wurtzite zinc telluride (No. 186), ε_[112̄0] = -2%, uniaxial by LDA => computed minimum direct band gap 1.249 eV; vs observed: ZnTe (P63mc): band gap = 2.3 eV (nanostructure, micro-photoluminescence of single nanowires at room temperature)
Hf₄Fe₃Zn (No. 123) by PBEsol => heat of formation -0.30 eV/atom
Ti₂TaNbCo₄Al₄ (No. 8) by SevenNet-l3i5 (machine-learned potential) => atomic volume 14.0 Å³/atom
CrAl₃ (No. 139) by PBEsol => electronic density of states near the Fermi level (within about 0.4 eV) 0.465 states/eV per atom, largest on-site spin moment 1.760 μB, magneto-crystalline anisotropy energy per atom (positive values indicate an easy axis) -0.004 meV per atom, magnetocrystalline anisotropy energy density (positive for an easy axis) -0.045 MJ/m³, orbital moment of the most magnetic element -0.010 μB
ordered SnTe₀.₂₅S₁.₇₅ (No. 156), +3% equibiaxial strain in (0001) by HSE06+D3(BJ) (remark: doubtful) => hole effective mass (harmonic mean over directions) 3.837 m_0
YLu₂Au₃ (No. 123) by OFR2 => electronic density of states near the Fermi level (within about 0.2 eV) 0.495 states/eV per atom
Li2CdGe (Fm-3m) by r²SCAN => computed electronic band gap 0.00 eV
AlBiS (C2/m) by LDA => computed electronic band gap 0.55 eV